Simulation summary

GGA-PBE predicts that orthorhombic TaNaO₃ (Pnma, #62) (-1% [001] uniaxial strain) (remark: without LO-TO splitting) has a top optical phonon of 917 cm⁻¹.
GGA-PBE predicts that GeSc₂Te₄ (I4̄m2, #119) (remark: doubtful: the gap is so narrow that the bands may be inverted) has a hole mass (harmonic mean over directions) of 0.231 m_e.
PBE+D3(BJ) gives ordered Sn₀.₅Ge₀.₅Se₂ (P2/m, #10) (+2% [001] uniaxial strain) an energy relative to the unstrained cell of 2.726 meV/atom and a uniaxial stress, positive in tension of 1.752 GPa.
GGA-PBEsol predicts that Co2NiSi6 (Cmmm) (remark: doubtful: it includes the strain energy of another functional's geometry) has an energy relative to the I4/mmm order of -3.018 meV/atom.
HSE06@PBE predicts that rutile HfO₂ has a calculated band gap of 5.91 eV. In experiments on HfO2 (phase not stated), the band gap is 5.8 eV (approximate value).
GGA-PBEsol predicts that ZnMn2Te4 (Fd-3m) has a density of states within about 0.4 eV of the Fermi level of 0.446 states/eV per atom, a spin polarisation near the Fermi level of 50.77 % and a largest spin moment on one atom of 3.732 μB.
HSEsol gives CaFCl (P4/nmm, #129) (same cell size and shape as SrFCl) a calculated smallest direct gap of 6.424 eV.
GGA-PBE predicts that AlZr₂N₃ (C2/m, #12) (same cell size and shape as Zr₂VN₃) has a density of states within about 0.4 eV of the Fermi level of 0.192 states/eV per atom.
GGA-PBE gives Ni₂Co₂RuFe (Pm, #6) (+1% [010] uniaxial strain) a longest distance from Fe to its first shell of neighbours of 2.575 Å and a mean transverse strain of -0.300 %.
rev-vdW-DF2 gives Mo3S4Se2 (P3m1) a volume of 18.5 Å³ per atom.
GGA-PBE gives BiNbLi₂O₆ (R3, #146) a hole mass (harmonic mean over directions) of 2.252 m_e.
vdW-DF-C09 gives NiPdSi₂ (Pmn2₁, #31) a calculated band gap of 0.00 eV.
PET-OMat-S+D3(BJ) (machine-learned potential) predicts that ordered Hg₀.₅Zn₀.₅S (P3m1, #156) (+2% [112̄0] uniaxial strain) has a volume of 22.7 Å³ per atom.
PET-OMat-S (machine-learned potential) gives MgCrPBr (Pmm2) (+1.5% shear strain between [010] and [001]) an energy relative to the unstrained cell of 0.240 meV/atom and a shear stress of 0.198 GPa.
PBE+D3 gives rock-salt CaS (+0.75% equibiaxial strain in (001)) a calculated band gap of 2.59 eV. Measurements on unstrained CaS (Fm-3m) find a band gap of 4.41 eV.
MACE-MPA-0 (machine-learned potential) gives LuYCe₂O₆ (Pm, #6) a volume of 14.4 Å³ per atom.
SCAN predicts that ordered Sn₀.₅Si₀.₅O₂ (Cmmm, #65) (-1% equibiaxial strain in (001)) has a calculated band gap of 3.04 eV.
LDA predicts that AgPtFe₆ (P4/mmm, #123) has a density of states within about 0.2 eV of the Fermi level of 1.276 states/eV per atom, a spin polarisation near the Fermi level of -26.27 % and a largest spin moment on one atom of 2.519 μB.
r²SCAN gives Au₂P₃ (C2/m, #12) (+3% [001] uniaxial strain) an energy relative to the unstrained cell of 3.586 meV/atom and a uniaxial stress, positive in tension of 2.027 GPa.
GW (G₀W₀@PBE) predicts that ordered Na₀.₅Li₀.₅H (P4/mmm, #123) (+2% equibiaxial strain in (001)) has a calculated smallest direct gap of 5.941 eV.
LDA gives Pt₂MoSe₆ (P3̄m1, #164) (remark: doubtful: it includes the strain energy of another functional's geometry) an energy of formation of -0.35 eV per atom.
rSCAN gives CoSi (F4̄3m, #216) an energy of formation of 0.55 eV per atom. In experiments on CoSi (P213), the formation enthalpy is -100 kJ/mol (298 K).
PET-OMat-S (machine-learned potential) predicts that SC16 GaAs (at p = 1 GPa) has a volume of 21.6 Å³ per atom. When GaAs (F-43m) at ambient pressure is measured, the volume is 22.59 Å³/atom (diffraction).
GGA-PBE predicts that MnNi₆O₈ (R3̄m, #166) (-0.5% equibiaxial strain in (0001)) has a strain normal to the (0001) plane of 0.527 %.
GGA-PBEsol gives zinc-blende ZnS (F4̄3m, #216) (+4.5% [110]/[001] shear strain) an energy relative to the unstrained cell of 5.909 meV/atom and a shear stress of 2.178 GPa.
GGA-PBE gives Sn2Si (P3m1) (remark: doubtful) a shear modulus (Hill average) of 15.50 GPa, a Young's modulus (Hill average) of 41.88 GPa, an elastic constant C11 of 68.24 GPa, an elastic constant C12 of 49.01 GPa, an elastic constant C13 of 21.85 GPa and an elastic constant C33 of 98.76 GPa.
GGA-PBE predicts that SiO₂ (P6₃22, #182) (remark: without LO-TO splitting) has a top optical phonon of 1227 cm⁻¹. Experiment gives SiO2 (P42/mnm) a highest zone-centre phonon of 966.2 cm⁻¹ (Raman).
GGA-PBE gives vacancy-ordered double perovskite Rb₂TeCl₆ a volume of 32.2 Å³ per atom. In experiments on it, the volume is 29.66 Å³/atom (diffraction).
PBEsol+SOC gives a sheet of InGaTe3 (remark: doubtful) a work function of 5.19 eV.
GLLB-SC predicts that Sn₃HfO₈ (I4̄2m, #121) (same cell size and shape as HfZr₃O₈) has a hole mass (harmonic mean over directions) of 1.865 m_e.
GGA-PBEsol predicts that Sn₂Cu₃Ni₃ (R3m, #160) has a density of states within about 0.2 eV of the Fermi level of 0.480 states/eV per atom.
LAK predicts that Al₆NiCu₂Ru₃ (Cmmm, #65) (-3.6% [010] uniaxial strain) has a density of states within about 0.4 eV of the Fermi level of 0.264 states/eV per atom.